Computed values

At the PBEsol level, SnGe3 in P-6m2 shows a volume of 26 Å³/atom.
According to PET-OMat-S (machine-learned potential), PtPdSi2 in Pmn2_1, #31 ((001) biaxial strain, ε = -3%) has a volume of 15 Å³/atom.
At the optB88-vdW level, WSSe in P-6m2, #187 shows a volume of 20 Å³/atom.
In experiments on Ca3SbN (Pm-3m), the volume is 22.87 Å³/atom (diffraction). According to SevenNet-l3i5 (machine-learned potential), Ca3SbN in Pm-3m, #221 has a volume of 23 Å³/atom.
At the GFN1-xTB (tight binding) level, SnSi2 in C2/m, #12 (+2% uniaxial deformation along [001]) shows a volume of 24 Å³/atom.
Experiment gives PtSi (Pnma) a volume of 14.95 Å³/atom (diffraction). According to r²SCAN, platinum silicide (PtSi) in F-43m, #216 has a volume of 20 Å³/atom.
In the lab, Si3N4 (P63/m) shows a volume of 10.40 Å³/atom (295 K, diffraction). At the PBEsol level, γ-silicon nitride shows a volume of 8 Å³/atom.
At the PBEsol level, CuPt-ordered InGaSb2 in R3m, #160 ((11-20) biaxial strain, ε = +1%) shows a volume of 32 Å³/atom.